Calculated properties

compound, space group, system, functional, remark, result, experiment
monoclinic NiSe2 (nickel diselenide), C2/m, (001) in-plane biaxial strain of +1.2%, PET-OMAD-S (machine-learned potential), -, volume 17.4 Å³/atom, unstrained NiSe2 (Pa-3): volume 17.67 Å³/atom (diffraction)
hexagonal PbHgLa, P63mc, -, PBEsol, -, bulk modulus 55 GPa, -
tetragonal ordered Mg0.25Cd0.75Te, I-42m, (110) in-plane biaxial strain of -0.75%, PET-OMat-S (machine-learned potential), -, "energy relative to the unstrained cell 0.662 meV/atom; mean in-plane stress, positive in tension -0.412 GPa", -
tetragonal Ga4Cu3PdY2, P-4m2, -, AM05, -, density of states within about 0.2 eV of the Fermi level 0.493 states/eV per atom, -
manganese aluminium boride MAB phase, Cmmm, (100) in-plane biaxial strain of +1.2%, HISS, -, density of states within about 0.2 eV of the Fermi level 0.195 states/eV per atom; spin polarisation near the Fermi level -40.88 %; largest spin moment on one atom 1.141 μB, "unstrained Mn2AlB2 (Cmmm): ordered moment 0.71 μB (for Mn, 1.6 K, neutron powder diffraction)"
tetragonal Sn4Mn3PdY2, P-4m2, -, PBEsol, -, transverse speed of sound in a polycrystal 1.514 km/s; elastic Debye temperature 185.1 K, -
Mn6Ga2Al, C2/m, -, PBEsol+DMFT, -, calculated band gap 0.00 eV, -
monoclinic Sn3Ru7, C2/m, -, HSE06, -, energy of formation 0.09 eV/atom, -
LaCo2P, Cmmm, no spin, GAM, -, density of states within about 0.4 eV of the Fermi level 0.898 states/eV per atom, -
tetragonal Cu2RhIrMo4, P4/mmm, -, r²SCAN, -, density 11.84 g/cm³; mean distance to the nearest neighbour 2.628 Å; lattice constant a 3.716 Å; lattice constant c 8.185 Å; mean distance from the Cu site to its 12 nearest neighbours 2.718 Å, -
cubic Ir2ZnGe, Fm-3m, -, vdW-DF2, -, bulk modulus 151 GPa, -
trigonal SnTa2S4Se2, P3m1, (0001) in-plane biaxial strain of +2.4%, rev-vdW-DF2, -, volume 22.2 Å³/atom, -
V4WIr5, P4/mmm, -, rMS-RPBEl, doubtful: it includes the strain energy of another functional's geometry, energy of formation -0.50 eV/atom, -
rhombohedral Mg7S5Se2, R-3m, "(0001) in-plane biaxial strain of -2.4%, no out-of-plane cell relaxation", r²SCAN, -, mean electron mass 0.34 m_e, -
tetragonal W5As4, I4/m, -, r²SCAN, -, density 13.26 g/cm³; mean distance to the nearest neighbour 2.525 Å; lattice constant a 9.627 Å; lattice constant c 3.294 Å; mean distance from the As site to its 6 nearest neighbours 2.622 Å, -
SrTaSbO6, P312, -, PBEsol, without LO-TO splitting, top optical phonon 719 cm-1, -
Ag2O3, Fdd2, -1% biaxial strain in the (100) plane, r²SCAN, -, longest distance from Ag to its first shell of neighbours 2.047 Å; strain normal to the (100) plane 0.767 %, -
triclinic C11H15CuCl2N2O2, P1, keeping the C11H15AuCl2N2O2 lattice, GW (G0W0 from r2SCAN), -, calculated band gap 2.66 eV, -
monoclinic C24H20O4, P21/c, at a pressure of 2 GPa, r2SCAN+D3(BJ), -, longest distance from O to its first shell of neighbours 1.437 Å, -
Gd2Au2In, P4/mbm, -, HSE12s, -, density of states within about 0.2 eV of the Fermi level 0.434 states/eV per atom; largest spin moment on one atom 7.206 μB, -
Sr2ZrRuO6, Fm-3m, -, PBEsol+SOC, -, net moment 0.20 μB/atom, -
Ir3Ni4, Imm2, -, r²SCAN, -, density 15.62 g/cm³; mean distance to the nearest neighbour 2.502 Å; lattice constant a 2.641 Å; lattice constant b 3.632 Å; lattice constant c 17.98 Å; mean distance from the Ni site to its 12 nearest neighbours 2.580 Å, -
orthorhombic ordered Sn0.25Si0.25Ge0.5, Amm2, -, HSE06, doubtful: it includes the strain energy of another functional's geometry, energy of formation 0.07 eV/atom, -
orthorhombic Sn2Mo, Fddd, -, LDA+SOC, -, density of states within about 0.4 eV of the Fermi level 0.530 states/eV per atom, -